Simulation summary

| Formula | Symmetry | Case | Theory | Remark | Result | experiment |
|---|---|---|---|---|---|---|
| rhombohedral BiFeO3 | - | - | PBE | not the ground state | lattice parameter a 5.570 Å; lattice parameter c 13.87 Å; theoretical density 8.361 g cm⁻³; average nearest-neighbor distance 2.060 Å; shortest Bi–neighbor distance in the first coordination shell 2.360 Å; distance from bismuth to the furthest atom in its first coordination sphere 2.473 Å | a = 3.965 Å (rhombohedrally distorted perovskite, 300 K), density = 8.4 g/cm³ |
| Co5Ag2Cu | P3m1 | -2.25% isotropic strain within the (0001) plane | PBEsol | - | lattice parameter a 2.525 Å; lattice parameter c 17.15 Å; theoretical density 10.06 g cm⁻³; average nearest-neighbor distance 2.458 Å; shortest Co–neighbor distance in the first coordination shell 2.392 Å; distance from cobalt to the furthest atom in its first coordination sphere 2.755 Å | - |
| Y2CoAl8 | P4/mmm | 5 GPa | PBE | - | lattice parameter a 4.144 Å; lattice parameter c 10.98 Å; theoretical density 3.986 g cm⁻³; average nearest-neighbor distance 2.705 Å; shortest Al–neighbor distance in the first coordination shell 2.435 Å; distance from aluminum to the furthest atom in its first coordination sphere 2.968 Å | - |
| Y10NiHg3 | P6_3/mmc | - | PBE | - | lattice parameter a 9.693 Å; lattice parameter c 9.553 Å | - |
| rock-salt ScAs | Fm-3m | - | PBE | - | lattice parameter a 5.482 Å; theoretical density 4.834 g cm⁻³; average nearest-neighbor distance 2.741 Å | a = 5.49 Å (rock-salt) |
| AuInSn2 | P-3m1 | - | LDA | - | lattice parameter a 4.431 Å; lattice parameter c 5.863 Å; theoretical density 9.148 g cm⁻³; average nearest-neighbor distance 2.842 Å | - |
| Zn4SnSeTe4 | P4mm | - | PBE | - | lattice parameter a 3.939 Å; lattice parameter c 18.41 Å; theoretical density 5.638 g cm⁻³; average nearest-neighbor distance 2.819 Å | - |
| MgSiAs2 | Pna21 | - | PBEsol | - | lattice parameter a 6.838 Å; unit-cell parameter b 8.332 Å; lattice parameter c 6.596 Å; theoretical density 3.575 g cm⁻³; average nearest-neighbor distance 2.412 Å | - |
| TiNiSi2 | P4/mmm | +1% isotropic strain within the (001) plane | PBEsol | - | lattice parameter a 3.814 Å; lattice parameter c 3.471 Å; theoretical density 5.351 g cm⁻³; average nearest-neighbor distance 2.578 Å; shortest Si–neighbor distance in the first coordination shell 2.578 Å; distance from silicon to the furthest atom in its first coordination sphere 2.697 Å | - |
| 2H-CuGaO2 | P6_3/mmc | -1.5% isotropic strain within the (0001) plane | PBE | - | lattice parameter a 2.976 Å; lattice parameter c 11.64 Å; theoretical density 6.147 g cm⁻³; average nearest-neighbor distance 1.908 Å; shortest Cu–neighbor distance in the first coordination shell 1.875 Å; distance from copper to the furthest atom in its first coordination sphere 1.875 Å | unstrained CuGaO2 (R-3m): density = 6.034 g/cm³ (X-ray) |
| Ta2Mo2S5Se3 | Pm | - | PBE+D3(BJ) | - | lattice parameter a 5.685 Å; unit-cell parameter b 3.281 Å; lattice parameter c 12.21 Å; theoretical density 6.933 g cm⁻³; average nearest-neighbor distance 2.453 Å; lattice angle β of the conventional cell 90.30 degrees | - |
| ordered Mg0.25Zn0.75O | I-42m | +1.5% isotropic strain within the (001) plane | PBEsol | - | lattice parameter a 4.622 Å; lattice parameter c 8.885 Å; theoretical density 4.977 g cm⁻³; average nearest-neighbor distance 1.973 Å; shortest O–neighbor distance in the first coordination shell 1.970 Å; distance from oxygen to the furthest atom in its first coordination sphere 1.978 Å | - |